| formula | symmetry | case | experimental value | functional | result |
|---|---|---|---|---|---|
| Ba3Sn4Ge2 | Pnma | - | - | r2SCAN meta-GGA | density 5.38 g/cc; energy relative to competing phases 64 meV atom⁻¹; cohesive energy 3.60 eV per atom |
| MnFe3ScIn3O12 | Pmma | - | - | r2SCAN+U+rVV10 | atomic volume 12 Å^3/atom |
| NiMnSc2O6 | R3 | - | - | r2SCAN+U | formation energy from the elements -2.8 eV per atom |
| barium orthoborate | R-3m | NSP calculation | - | r2SCAN meta-GGA | formation energy from the elements -3.0 eV per atom |
| Hf2VRu3 | P-3m1 | (0001) surface | - | r2SCAN meta-GGA | specific surface energy 2.4 J/m2 |
| Ag3GaSiO5 | C2221 | - | - | r2SCAN meta-GGA | formation energy from the elements -1.5 eV per atom |
| Rb7K2Pt2C4I5 | P21/m | - | - | r2SCAN+rVV10 | bulk modulus B 22 GPa |
| NaCdOF | P4/mmm | - | - | r2SCAN meta-GGA | formation energy from the elements -2.0 eV per atom |
| Ta2PdSe6 | C2/m | - | - | rev-vdW-DF2 | density 7.83 g/cc; energy relative to competing phases -11 meV atom⁻¹; total DOS at the Fermi energy 0.18 per eV per atom |
| Zr3O (20-21) | P6/mmm | - | - | DFT (PBEsol) | specific surface energy 2.0 J/m2 |
| Na2FeAlMo2O10 | P-6m2 | - | - | r2SCAN meta-GGA | formation energy from the elements -2.2 eV per atom |
| Sn2VO5 | Cc | - | - | r2SCAN+U+rVV10 | formation energy from the elements -1.9 eV per atom |
| ZnBeTe2 | Pna21 | - | - | r2SCAN+rVV10 | formation energy from the elements -0.5 eV per atom |
| ZnIn2SnO6 | R3 | - | - | r2SCAN+rVV10 | atomic volume 12 Å^3/atom |
| YScVN3 | P3m1 | double counting: fixed, bands: pbesol, kelvin: 600 | - | PBEsol+DMFT at 600 K with a fixed double counting, paramagnetic | DMFT bandgap Eg in the PM phase 0.0 eV; DMFT mass enhancement 1/Z 1.99; γ_DMFT per f.u. 9.3 mJ/(mol K²); maximum persistent local moment μ_loc (one Cartesian component, paramagnetic DMFT) 0.88 μ_B; largest instantaneous local magnetic moment along one axis from DMFT 1.93 μ_B |
| TaRhCu | Pnma | (210) surface | - | r2SCAN meta-GGA | WF 4.9 eV |
| zircon-type scandium(III) phosphate | - | - | density = 3.7 g/cm³ (tetragonal) | r2SCAN meta-GGA | density 3.69 g/cc; energy relative to competing phases -151 meV atom⁻¹; cohesive energy 6.29 eV per atom |
| LiAgFe2Te4 | I-4 | - | - | r2SCAN+rVV10 | density 5.32 g/cc; energy relative to competing phases 77 meV atom⁻¹; cohesive energy 3.31 eV per atom |
| ZnTi2Te4 | Cm | - | - | r2SCAN meta-GGA | density 5.81 g/cc; energy relative to competing phases 95 meV atom⁻¹; cohesive energy 3.53 eV per atom; total DOS at the Fermi energy 0.08 per eV per atom |
| manganous oxide | C2/c | - | MnO (Fm-3m): volume = 10.97 Å³/atom (diffraction) | r2SCAN meta-GGA | atomic volume 12 Å^3/atom |
| Na2CdZnBr4 | I-42m | - | - | derived from G0W0@HSE06 | G0W0 correction to the HSE06 band gap 1.51 eV |
| AsTeF | P-1 | - | - | r2SCAN+rVV10 | formation energy from the elements -1.0 eV per atom |
| Mn5Co2Al | Pmn21 | - | - | r2SCAN meta-GGA | degree of spin polarisation of a current flowing in the best direction 82 %; maximum altermagnetic splitting ΔE_max 0.47 eV; mean altermagnetic spin-splitting energy ⟨ΔE⟩ 0.044 eV; energy of the lowest non-altermagnetic order relative to the lowest altermagnetic order 52.2 meV per magnetic atom |
| YRhSb | Pnma | - | - | r2SCAN meta-GGA | formation energy from the elements -1.1 eV per atom |
| titanium(II) oxide | Pm-3m | - | - | r2SCAN+U | site magnetic moment (max.) 0.69 μ_B; μ_0M_s 0.30 T; magnitude of the spin polarization at the Fermi level 3 %; min(E_non-FM) − EFM 11 meV per magnetic atom |
| Mn5Te8 | F-43m | - | - | r2SCAN meta-GGA | atomic volume 28 Å^3/atom |
| V2PdAu2 (31-1) | C2/m | - | - | r2SCAN meta-GGA | WF 4.6 eV |
| vanadium disilicide | I4/mmm | - | VSi2 (C40, P6222): density = 4.63 g/cm³ | r2SCAN meta-GGA | density 4.72 g/cc; cohesive energy 5.06 eV per atom; total DOS at the Fermi energy 0.378 per eV per atom |
| InGaS | P-3m1 | - | - | r2SCAN+rVV10 | atomic volume 23 Å^3/atom |
| BaMgO2 | P3121 | - | - | HSE06 hybrid DFT | calculated bandgap 4.8 eV |
| CaNbO3 | Pnma | double counting: following, bands: pbesol, kelvin: 600 | - | PBEsol+DMFT at 600 K, paramagnetic | DMFT bandgap Eg in the PM phase 0.0 eV; DMFT mass enhancement 1/Z 1.40; γ_DMFT per f.u. 7.5 mJ/(mol K²); maximum persistent local moment μ_loc (one Cartesian component, paramagnetic DMFT) 0.30 μ_B; largest instantaneous local magnetic moment along one axis from DMFT 1.50 μ_B |
| VPt2Sb3 | R-3c | - | - | r2SCAN+rVV10 | magnetization M 0.0 μB/atom |